Calculated properties

FeMnB$_{2}$ (#38)
functional: r2SCAN meta-GGA
net magnetic moment: 1.10 μB/atom
measured: FeMnB2 (alloy, Pnma): saturation moment per atom = 0.6816 μB (magnetometry)

Bi$_{3}$AsTe$_{6}$ (#160)
functional: r2SCAN meta-GGA
net magnetic moment: 0.00 μB/atom

IrMnO$_{4}$ (#109)
functional: r2SCAN+rVV10
net magnetic moment: 0.00 μB/atom

α-boric oxide (#152)
functional: r2SCAN+U
net magnetic moment: 0.00 μB/atom